{"formula": "GeSSe", "sg": "Cc", "xc": "DFT-PBE", "calculated band gap [eV]": 1.8}
{"formula": "trigonal C1 Nb2", "sg": "P-3m1", "case": "(0001)-plane biaxial strain: +0.5%", "xc": "WC", "calculated band gap [eV]": 0.0, "measured": "unstrained NbC0.5 (alloy, orthorhombic): band gap = 0 eV (a metal, no gap)"}
{"formula": "SnSSe", "case": "sheet", "xc": "PW91", "calculated band gap [eV]": 0.9}
{"formula": "trigonal ordered In0.5Ga0.5N", "sg": "P3m1", "case": "under an applied pressure of 3 GPa", "xc": "GW (G₀W₀@LDA)", "calculated band gap [eV]": 1.1, "measured": "In0.5Ga0.5N (alloy, wurtzite, P63mc): band gap = 1.75 eV (film, 295 K, optical absorption)"}
{"formula": "cubic Co4 Mo1 Nb1", "sg": "F-43m", "xc": "LAK", "calculated band gap [eV]": 0.0}
{"formula": "monoclinic ordered Cd0.875Hg0.125S", "sg": "Cm", "case": "(010)-plane biaxial strain: -1%", "xc": "DFT (LDA)", "calculated band gap [eV]": 0.9}
{"formula": "rhombohedral ordered AgCl0.5Br0.5", "sg": "R-3m", "xc": "B3LYP", "calculated band gap [eV]": 2.5}
{"formula": "rhombohedral Co1 Ni3 Si4", "sg": "R3", "xc": "optB88-vdW", "calculated band gap [eV]": 0.0}